Computed values

r²SCAN gives a (310)-oriented Mo1 Si2 Zr2 surface (space group P4/mbm) a work function of 4.2 eV. r²SCAN+rVV10 predicts that Cd2 Mg2 Se3 Te1 (space group C2) has a largest acousto-optic figure of merit for longitudinal sound of 3.08 10⁻¹⁵ s³/kg, a largest Brillouin figure n⁷p²/ρv of 18.3 10⁻⁹ m² s/kg, a change of the mean refractive index with pressure of -0.90 10⁻³ per GPa and a largest stress-optic coefficient of 29.39 per TPa. r²SCAN gives a (101)-oriented Ca1 Ni1 Sn3 surface (space group I4mm) (no spin) a surface energy of 0.7 J/m2. r²SCAN, with independent particles gives Ge2 Mg1 Pt7 (space group I4/mmm) a film's extinction coefficient k at 365 nm of 2.81 and a film's refractive index n at 365 nm of 1.91. HSE06+D3 gives gallium selenide (space group P-6m2) (temperature: 300) a lattice thermal conductivity along c at 300 K by the Boltzmann equation in HSE06 of 2.63 W/(m K). In the lab, GaSe (P-6m2) shows a thermal conductivity of 2 W/(m K) (single crystal, along c, 300 K, read from curves of Guseinov & Rasulov 1966). r²SCAN+rVV10, from the optical spectrum predicts that Li1 Sb4 Te7 (space group P-3m1) (wavelength: 633, thickness: 10) has a plasma energy of the free electrons of 1.69 eV. r²SCAN gives a (321)-oriented Cd1 Ni6 Y12 surface (space group Im-3) a surface energy of 1.2 J/m2. r²SCAN+rVV10 gives CsTl4Sb2 (space group R-3m) a plasma frequency along a of 4.09 eV, a plasma frequency along b of 4.09 eV, a plasma frequency along c of 1.20 eV and a highest plasma frequency of any direction of 4.09 eV. r²SCAN gives Al2 O1 Ti3 (space group P4132) (remark: without scattering by electrons; metallic, and in good metals electrons carry most of the heat; the lattice part leaves out scattering by electrons, so may be too high) an electronic thermal conductivity by Wiedemann Franz at 300 K of 6.90 W/(m K), a lattice thermal conductivity along a at 300 K by the Boltzmann equation in r2SCAN of 16.95 W/(m K), a lattice thermal conductivity along b at 300 K by the Boltzmann equation in r2SCAN of 16.95 W/(m K), a lattice thermal conductivity along c at 300 K by the Boltzmann equation in r2SCAN of 16.95 W/(m K), a mean lattice thermal conductivity with one isotope of each element at 300 K by the Boltzmann equation in r2SCAN of 17.38 W/(m K) and a lattice thermal conductivity in its best direction at 300 K by the Boltzmann equation in r2SCAN of 16.95 W/(m K). r²SCAN gives Co1 F6 Zn1 (space group R-3) a largest atomic moment of 3.34 μB, a magnetisation of 0.00 T and a lead of parallel spins over the best other order of -23 meV per magnetic atom. r²SCAN+rVV10 predicts that a (111)-oriented Bi3 In4 Pb1 surface (space group I4/mcm) has a surface energy of 0.5 J/m2. r²SCAN predicts that Li4MgHg3 (space group Immm) has a volume of 18 Å³/atom. the Bethe-Salpeter equation for an X-ray absorption spectrum (on r²SCAN's bands) gives F6 Pd1 Zn1 (space group R-3) a cross-section at the first peak of the F K edge by the Bethe-Salpeter equation of 1.90 Mb. r²SCAN predicts that a (102)-oriented Fe1 Mn6 Rh1 surface (space group P4/mmm) has a surface energy of 2.1 J/m2. HSE gives calcium scandate (space group Cmcm) a theoretical least direct gap of 4.69 eV. r²SCAN gives the (221) surface of A15 Ta3Au (space group Pm-3n) a surface energy of 2.5 J/m2. r²SCAN+rVV10 predicts that Gd1 I6 K2 Tl1 (space group R3) has a largest longitudinal piezoelectric stress coefficient of 0.08 C/m², a hydrostatic piezoelectric coefficient of 4.5 pC/N, a least principal strain coefficient in a field along the polar axis of 0.5 pC/N and a largest transverse coefficient e31,f of a clamped film of 0.10 C/m². r²SCAN+rVV10 predicts that LuTa3O9 (space group P21/m) has a formation energy of -3.3 eV/atom. r²SCAN predicts that Au3 Cd1 Li1 (space group C2/c) has a product of λ and the phonons' mean square energy in r2SCAN of 65 meV² and a logarithmic mean energy of the phonons that couple in r2SCAN of 8.8 meV. r²SCAN with the gap of HSE06, with independent particles gives Mn2GeS4 (space group Pnma) a film's extinction coefficient k at 248 nm of 0.98 and a film's refractive index n at 248 nm of 2.90. HSE gives karrooite (magnesium dititanate) (space group Cmcm) a theoretical band gap of 4.5 eV. As measured, MgTi2O5 (Cmcm) has a band gap of 3.4 eV (pseudobrookite). r²SCAN predicts that Fe1 N2 Zr4 (space group Cmcm) has a density of 7.03 g/cm³, an energy above competing phases of 46 meV/atom, a cohesive energy of 6.45 eV/atom and a states at Fermi level of 0.41 per eV per atom. r²SCAN predicts that sinoite (disilicon dinitride oxide) has a volume of 12 Å³/atom. As measured, it has a volume of 11.76 Å³/atom (diffraction). r²SCAN predicts that chalcopyrite CuBSe2 has a density of 5.71 g/cm³, an energy above competing phases of 42 meV/atom and a cohesive energy of 3.97 eV/atom.